First-principles data

Compound & Space group & Case & Functional & Computed bandgap [eV] & measured \\
\hline
BaB₂ZrO₆ & #148 & -2% (0001) biaxial strain & PW91 & 4.7 & - \\
KScO₂ & #166 & +1.6% (0001) biaxial strain, out-of-plane dimension fixed & r2SCAN meta-GGA & 4.1 & - \\
wurtzite gallium(III) nitride & #186 & +1.5% [112̄0] uniaxial strain, lateral dimensions fixed & GW (G₀W₀@PBE) & 2.9 & unstrained GaN (wurtzite, P63mc): band gap = 3.5 eV \\
CdSnO₂ & #99 & under 1 GPa pressure & DFT (PBEsol) & 0.4 & - \\